Simulation summary

Q: What does DFT (r2SCAN) give for Ta11TcGe24 (space group Pmmm)?
A: The magnetization M is 0.0 μB/atom.

Q: What does DFT (r2SCAN) give for the (041) surface plane of orthorhombic Fe2SiB2 (space group Cmmm)?
A: The E_surf is 1.3 J/m².

Task: estimate the DD-r²SCANH with spin-orbit coupling result for chalcopyrite CuGaSe2 (space group I-42d).
Answer: calculated bandgap 1.2 eV
Experiment gives it a band gap of 1.65 eV (chalcopyrite).

Task: estimate the DFT (r2SCAN) result for paramontroseite VO2 (space group Pnma).
Answer: shear modulus 59 GPa and Young's modulus 145 GPa

Q: What does DFT (r2SCAN) give for hexagonal Ni3Ge2 (space group P-6m2)?
A: The K0 is 175 GPa.

Q: What does r²SCAN+rVV10 give for trigonal Bi2Te (space group P-3m1)?
A: The formation energy from the elements is -0.2 eV/atom.

Task: estimate the DFT (r2SCAN) result for the (131) surface plane of orthorhombic Zr3SiN (space group Cmcm).
Answer: E_surf 2.0 J/m²

Q: What does hybrid DFT (HSE06) give for RaAgAuGeS4 (space group C2) (carriers: holes)?
A: The HSE06 hole effective mass along the lightest direction is 0.35 m₀, the HSE06 hole effective mass along the heaviest direction is 0.76 m₀, the assured m*_DOS,h (HSE06) is 0.51 m₀, the Nv*K* for holes (HSE06) is 1.1, the assured hole Fermi surface complexity factor (HSE06) is 1.1 and the minimum vertical separation between the two highest valence bands near the VBM (HSE06) is 1.36 eV.

Task: estimate the r²SCAN+rVV10 result for monoclinic Na2LiBiO4 (space group P2/c).
Answer: mass density 5.63 g/cc, E_compound − E_competing phases 26 meV/atom and cohesive energy (E_coh) 3.83 eV/atom

Q: What does r²SCAN+rVV10 give for monoclinic Ag2Al2Te3Se (space group C2)?
A: The volume per atom is 29 Å³/atom.

Q: What does DFT (r2SCAN) give for the (102) surface of CoPd (space group P4/nmm)?
A: The E_surf is 1.7 J/m².

Q: What does DFT (r2SCAN) give for monoclinic Cs2Hf9N12 (space group C2/m)?
A: The K0 is 129 GPa.

Q: What does r²SCAN+rVV10 give for tetragonal Pd2Pt5Bi (space group I4/mmm)?
A: The magnetization M is 0.0 μB/atom.

Task: estimate the SCAN result for monoclinic AgSbO3 (space group C2/m).
Answer: mass density 6.47 g/cc

Q: What does hybrid DFT (HSE06) give for Al3RhO6 (space group Pc)?
A: The calculated bandgap is 3.9 eV.

Task: estimate the an estimate of Ce³⁺'s light (r²SCAN+U ΔSCF and a learned potential's force constants) result for BaSr2Ca2Si2N6 (space group C2/c).
Answer: estimated ΔE_Stokes(Ce³⁺) 0.70 eV and estimated FWHM of each of the two Ce³⁺ emission bands at 300 K 342 meV